Simulation summary

Crystal, Symmetry, Case, Method, Remark, Result, experiment
Sc2Fe3Ir, R-3m, -, OFR2, -, density of states N(E) averaged over approximately EF ± 0.4 eV 0.713 states/eV per atom; spin polarization ratio near the Fermi energy -8.63 %; maximum local spin moment 2.366 μ_B, -
(11-20) InGaAlAs₃ surface, P3m1, 6.2 Å film, r2SCAN, -, IP 5.36 eV, -
TiNi2Al, Fm-3m, -, PBEsol, -, theoretical E_gap 0.00 eV, "band gap = 0 eV (Heusler, a metal, no gap)"
PdAl₂, Fm-3m, "Mo replacing Al, 1 in 32", MS1, -, density of states N(E) averaged over approximately EF ± 0.4 eV 0.391 states/eV per atom, -
(110) V₃SiC surface, Cmcm, 8.6 Å film, r2SCAN, -, mean nearest-neighbor separation 2.054 Å; film thickness (nucleus to nucleus) 7.814 Å; min. internuclear distance 1.909 Å, -
LiCaMgSiN₃, C2/m, "O replacing N (4-fold site), 1 in 12", PBEsol, -, total magnetization of the cell 1 μ_B; maximum local spin moment 0.058 μ_B, -
MnSn₄Te₅, I4, "neutral vacant Te site (next to 1 Mn and 5 Sn), 30-atom cell, from the pure elements", LDA, not the ground state; doubtful: it includes the strain energy of another functional's geometry, defect formation enthalpy ΔHf 1.75 eV, -
(100) Zn₂GaNO₂ surface, Cmc2₁, 9.6 Å film, vdW-DF3-opt1, -, IP 5.80 eV, -
(11-20) HfTi₂C₂N surface, P3m1, 6.2 Å film, PBEsol, -, surface energy γ 3.55 J/m², -
Ca₆PdBi₂, -, "slab model of the (10-10) surface, about 7 Å thick (on the ordered crystal's own axes)", PBEsol, -, workfunction 2.99 eV, -
Zn₃Al₂Sn₃N₈, Pm, "neutral native Zn interstitial, 32-atom cell, from the pure elements", mBEEF, doubtful: it includes the strain energy of another functional's geometry, defect formation enthalpy ΔHf 0.96 eV, -
SrTiN₂, -, "slab model of the (100) surface, about 10 Å thick", HSE06, -, theoretical direct band gap 2.434 eV, -
(010) PbSbO₂I surface, P2₁/m, 10.6 Å film, HSEsol, -, theoretical direct band gap 3.282 eV, "bulk PbSbO2I (alloy, I4/mmm): band gap = 2.48 eV (UV/Vis diffuse reflectance)"
CaYO4, Cm, -, PBEsol, without LO-TO splitting, highest phonon wavenumber at q = 0 (without LO–TO splitting) 1052 cm⁻¹, -
strontium iodide, Pbca, "Te replacing I (3-fold site), 1 in 16", r²SCAN+D3(BJ), "doubtful: differences from other cells or methods may come from unequal k-meshes, smearings or other settings", maximum local spin moment 0.684 μ_B, -
(110) RhAg₈ surface, I4/mmm, 12.0 Å film, r2SCAN, -, surface energy γ 1.01 J/m², -
NaNiO₆I, P312, "neutral native Ni interstitial, 27-atom cell, from the pure elements", r²SCAN+rVV10, doubtful: it includes the strain energy of another functional's geometry, defect formation enthalpy ΔHf -1.58 eV, -
(001) dicalcium silicate surface, C2/c, 5.9 Å film, rigid-ion Morse (force field), -, surface energy γ 0.90 J/m², -
CdZn₆O₇, Imm2, -, DD-PBE0, -, theoretical largest gap near EF 2.305 eV; theoretical electronic gap between occupied and empty levels 2.305 eV, -
Y₃Cu₂Ga₉, C2/m, -, vdW-DF2, -, density of states N(E) averaged over approximately EF ± 0.4 eV 0.353 states/eV per atom, -
Ca3Ga2Ge4, C2/m, "(010) surface, 8.2 Å film", HSE06, -, theoretical E_gap 0.00 eV, -
Cd₄HgS₂Se₃, Cm, -, PBEsol, -, harmonic average of the effective mass of holes over crystal directions 0.113 m_0, -
PtNi3Cu2Al4, P3m1, "Ga substituting for Al (next to 3 Al, 2 Ni and 3 Pt), 1 in 16", PBEsol, -, energy of substitution 0.35 eV, -
Bi2Fe4O9, Pbam, -, r²SCAN+rVV10, not the ground state, maximum local spin moment 4.079 μ_B, "ordered moment = 3.73 μB (single crystal, for Fe, 15 K, single-crystal neutron diffraction)"